DFT results

| Compound | Space group | Case | Functional | Remark | top zone-centre optical mode [1/cm] | experimental value |
|---|---|---|---|---|---|---|
| 10H-zinc sulphide | P6₃mc | +1.5% (11-20) biaxial strain | PBEsol | without LO-TO splitting | 331 | unstrained ZnS (F-43m): highest zone-centre phonon 277.5 cm⁻¹ (16 K, Raman scattering) |